Crystal	Space group	Case	Theory	Remark	Result	observed
RbIn3S5(101) slab	P2/m	-	r2SCAN	-	ionization energy 4.6 eV	-
In2Te2Se	Cc	-	r²SCAN+rVV10	-	shear modulus 13 GPa; Young's modulus 32 GPa	-
In2AsSe	P4/mmm	-	r2SCAN	-	density 6.71 g/cm³; energy above competing phases 122 meV/atom; cohesive energy 2.96 eV/atom; states at Fermi level 0.22 per eV per atom	-
CdGaSbS	Pmn21	-	r2SCAN	-	volume 27 Å³/atom	-
HfTaRe2	Fm-3m	-	r2SCAN	-	width of the hyperbolic range of photon energy 0.00 eV; chroma C* 4; lightness L* 73.7; redness a* -1; yellowness b* -4; least plasma energy over polarisations 6.72 eV	-
MgCo2O4	Fd-3m	-	r²SCAN+U	-	net moment 0.0 μB/atom	-
ZrTaOs	P4/nmm	-	r2SCAN	-	volume 18 Å³/atom	-
MgSnP2	I-42d	temperature: 900, carriers: electrons, doping: 19	r²SCAN's bands with HSE06's correction to the gap (with spin-orbit coupling)	-	calculated band gap with spin-orbit coupling 2.12 eV	-
ZnInAsSe	R3m	-	HSE06	-	lattice thermal conductivity in its best direction at 300 K by the Boltzmann equation in HSE06 9.76 W/(m K)	-
Sn4SbSe7	Cm	-	PBEsol	-	energy of formation -0.3 eV/atom	-
Sc4O5(101) slab	I4/m	-	r2SCAN	-	work function 2.9 eV	-
Nd3Ag4Sn4	Immm	-	r2SCAN	-	shear modulus 43 GPa; Young's modulus 109 GPa	-
La2SeS2	P-3m1	-	HSEsol	-	calculated band gap 2.9 eV	-
ZnGa2GeN4	Pmn21	-	HSE06	-	calculated least direct gap 3.23 eV; calculated band gap with spin-orbit coupling 3.22 eV	ZnGa2GeN4 (alloy, P63mc): band gap 3.02 eV
BeGeP2	I-42d	-	PBEsol, with HSE06's band energies	-	weighted hole mobility, the mobility times the density-of-states mass to the power 3/2 210 cm²/(V s); hole mobility in the basal plane, where the crystal is tetragonal, trigonal or hexagonal 430 cm²/(V s)	-
Ca3GeN3	R-3	temperature: 300, mass of: Ge, mass: 28.1	Boltzmann equation in r²SCAN, with Ge's mass set to 28.1	-	mean lattice thermal conductivity at 300 K by the Boltzmann equation in r2SCAN, with one element's mass changed 6.80 W/(m K); lattice thermal conductivity in its best direction at 300 K by the Boltzmann equation in r2SCAN, with one element's mass changed 7.07 W/(m K); lattice thermal conductivity in its worst direction at 300 K by the Boltzmann equation in r2SCAN, with one element's mass changed 6.26 W/(m K); ratio of the best direction's lattice thermal conductivity to the worst's at 300 K by the Boltzmann equation in r2SCAN, with one element's mass changed 1.13; mean lattice thermal conductivity with one isotope of each element at 300 K by the Boltzmann equation in r2SCAN, with one element's mass changed 6.86 W/(m K); mean width of the phonons, as a share of their frequency, at 300 K by the Boltzmann equation in r2SCAN, with one element's mass changed 1.56 %	-
NdCdAsO	P4/nmm	-	r2SCAN	4f levels left out	calculated band gap 1.4 eV	-
Hf3Os(101) slab	I-42m	-	r2SCAN	-	surface energy 2.0 J/m2	-
C3O6N8(010) slab	P21212	-	r²SCAN+rVV10	-	ionization energy 7.7 eV	-
CsNbOBr4	C2	-	a calculation of effective masses (r²SCAN on HSE06's structure, without spin-orbit coupling)	-	holes' distance to the next band at their edge 0.21 eV	-
thallium dodecahydro-closo-dodecaborate	Fm-3	-	r²SCAN+rVV10	-	net moment 0.0 μB/atom	-
chalcopyrite cadmium tin diphosphide	I-42d	-	Boltzmann equation in r²SCAN	-	share of the lattice thermal conductivity that is tunnelling between modes at 300 K by the Boltzmann equation in r2SCAN 0.60 %; ratio of the lattice thermal conductivity in r2SCAN at 300 K in the best direction to that in the worst 1.04; lattice thermal conductivity in r2SCAN at 300 K in the worst direction 16.97 W/(m K); mean width of the phonons, as a share of their frequency, in r2SCAN at 300 K 0.5 %; mean lattice thermal conductivity at 300 K by the Boltzmann equation in r2SCAN 17.18 W/(m K)	thermal conductivity 14 W/(m K) (chalcopyrite, 300 K)
Ti2BN(101) slab	Cmcm	-	r²SCAN+rVV10	-	work function 3.7 eV	-
Y4Ga2O	Cmce	(111) surface	r2SCAN	-	surface energy 1.1 J/m2	-